DFT results

Task: estimate the AM05 result for HgPbO₃ (No. 161).
Answer: formation enthalpy -0.57 eV/atom

Q: What does MACE-MPA-0 (machine-learned potential) give for RbNa₂TaSe₄ (No. 121)?
A: The formation enthalpy is -1.06 eV/atom.

Q: What does DFT-PBEsol give for BaMgPd₂ (No. 166)?
A: The formation enthalpy is -0.53 eV/atom.

Q: What does DFT (r2SCAN) give for ZrIrZnIn (No. 216)?
A: The formation enthalpy is -0.53 eV/atom.

Task: estimate the DFT (LDA) result for CuAg2Sn (I4/mmm).
Answer: formation enthalpy 0.05 eV/atom

Task: estimate the hybrid DFT (HSE06) result for In₂Ga₃P₃Bi₂ (No. 160).
Answer: formation enthalpy -0.15 eV/atom

Task: estimate the DFT (r2SCAN) result for příbramite (copper antimony diselenide) (No. 62).
Answer: formation enthalpy -0.25 eV/atom
In the lab, it shows a formation enthalpy of -98.4 kJ/mol (at 298 K, by electromotive force measurements).

Q: What does DFT (LDA) give for In₃NbO₄ (No. 44)?
A: The formation enthalpy is -1.84 eV/atom.

Q: What does DFT-PBEsol give for TiTa₃Nb₂C₃ (No. 156)?
A: The formation enthalpy is -0.62 eV/atom.

Q: What does DFT (r2SCAN) give for Rb₂As₂Cl₃F₅ (No. 1)?
A: The formation enthalpy is -2.10 eV/atom.

Task: estimate the DFT (r2SCAN) result for Cd₃Zn₃SeOTe₄ (No. 8).
Answer: formation enthalpy -0.56 eV/atom

Q: What does DFT (r2SCAN) give for CsGaBr₃ (No. 12)?
A: The formation enthalpy is -1.56 eV/atom.

Task: estimate the DFT (LDA) result for MgAgInSn (No. 156).
Answer: formation enthalpy -0.04 eV/atom

Q: What does DFT (LDA) give for CuBiO₂ (No. 12)?
A: The formation enthalpy is -0.87 eV/atom.

Task: estimate the DFT (LDA) result for BaPdO₃ (No. 194) (remark: doubtful: it includes the strain energy of another functional's geometry).
Answer: formation enthalpy -1.75 eV/atom

Task: estimate the SCAN result for Sc₆BiSbPS₃ (No. 5) (remark: doubtful: it includes the strain energy of another functional's geometry).
Answer: formation enthalpy -1.59 eV/atom

Task: estimate the rVV10 result for Hf₂Ru₆B (No. 225).
Answer: formation enthalpy -0.38 eV/atom

Task: estimate the HSE06+D3(BJ) result for TaV₃S₄Se₄ (No. 156) (remark: doubtful).
Answer: formation enthalpy -0.98 eV/atom

Q: What does MACE-MPA-0 (machine-learned potential) give for Pb4SSe3 (R3m)?
A: The formation enthalpy is -0.40 eV/atom.

Task: estimate the DFT-PBEsol result for Mg₃Zr (No. 123).
Answer: formation enthalpy 0.01 eV/atom

Task: estimate the DFT (r2SCAN) result for TaNi₂Sn (No. 225).
Answer: formation enthalpy -0.17 eV/atom

Task: estimate the r2SCAN+D4 result for Cs₅AuS₂Se (No. 123).
Answer: formation enthalpy -1.04 eV/atom

Q: What does DFT-PBEsol give for ordered SnSe₀.₇₅Te₀.₂₅ (No. 166)?
A: The formation enthalpy is -0.41 eV/atom.

Task: estimate the PET-OMat-S (machine-learned potential) result for AgAuGa₂Se₄ (No. 82).
Answer: formation enthalpy -0.39 eV/atom